DFT results

r2SCANh run on Ni27MnO28 (C2/m) finished: volume = 9.1 Å³ per atom
DFT (r2SCAN) run on Ti5Au4 (I4/mmm) finished: volume = 17.0 Å³ per atom
DFT (r2SCAN) run on K2Ba3Mg2H12 (R-3m) finished: volume = 16.3 Å³ per atom
DFT (r2SCAN) run on InAl2BO6 (Pnma) finished: volume = 9.3 Å³ per atom
DFT (r2SCAN) run on K2TiO2(O2) (C2/c) finished: volume = 14.8 Å³ per atom
DFT (r2SCAN) run on NdY2Ta3O12 (C2/c) finished: volume = 12.6 Å³ per atom
r2SCAN+rVV10 run on ZnReO3F3 (Pmn21) finished: volume = 14.4 Å³ per atom
DFT (r2SCAN) run on Sc2ON (R-3m) finished: volume = 11.2 Å³ per atom
DFT (r2SCAN) run on Ti3Pt4C2 (R-3m) finished: volume = 13.3 Å³ per atom
r2SCAN+rVV10 run on ZnGa2TeSe3 (P1) finished: volume = 25.3 Å³ per atom
DFT (r2SCAN) run on ErAlO3 (Pnma) finished: volume = 10.0 Å³ per atom
r2SCANh run on BeMoO4 (I-4) finished: volume = 19.0 Å³ per atom
r2SCAN+U run on Y2MgNiO6 (P21/m) finished: volume = 10.7 Å³ per atom
HSEsol run on MgB2Se4 (I-4) finished: volume = 19.1 Å³ per atom
DFT (r2SCAN) run on TmAl2Ge2 (P63/mmc) finished: volume = 20.2 Å³ per atom
r2SCANh run on La16TbIr15O48 (P1) finished: volume = 12.8 Å³ per atom
DFT (r2SCAN) run on BeGa2O4 (Fd-3m) finished: volume = 9.0 Å³ per atom
DFT (r2SCAN) run on KBC7 (Pm) finished: volume = 13.1 Å³ per atom
r2SCAN+U run on NiS2O7 (P21/c) finished: volume = 14.2 Å³ per atom
DFT (r2SCAN) run on MgNi2Pt9Zn4 (Pmmm) finished: volume = 14.2 Å³ per atom
r2SCAN+U+rVV10 run on BaNi2Co2O8 (P2/m) finished: volume = 12.9 Å³ per atom
DFT (r2SCAN) run on BaHfSeS2 (Pnma) finished: volume = 25.3 Å³ per atom
DFT (r2SCAN) run on Cd2Sn7Te10 (R3m) finished: volume = 33.5 Å³ per atom
r2SCAN+rVV10 run on PdAuSe4 (C2/m), spin-unpolarized finished: volume = 20.5 Å³ per atom
DFT (r2SCAN) run on Mg4Zn3O7 (C2/m) finished: volume = 9.5 Å³ per atom
DFT (r2SCAN) run on Hf3Ti3C5O (Cm) finished: volume = 11.3 Å³ per atom
DFT (r2SCAN) run on Pt8Ge5As3S8 (P1) finished: volume = 17.4 Å³ per atom
r2SCAN+D4 run on Li4Th2Bi2Te3 (R-3m) finished: volume = 30.2 Å³ per atom
r2SCAN+rVV10 run on ottemannite Sn2S3 (Pnma) finished: volume = 23.8 Å³ per atom; vs experimental value: volume 23.34 Å³/atom (diffraction)
r2SCAN+rVV10 run on TlY(C2O4)2·4H2O (I41/a) finished: volume = 11.2 Å³ per atom
DFT (r2SCAN) run on Co3Ni4Ga5 (P3m1) finished: volume = 11.6 Å³ per atom
DFT (r2SCAN) run on LaIrS (P213) finished: volume = 20.7 Å³ per atom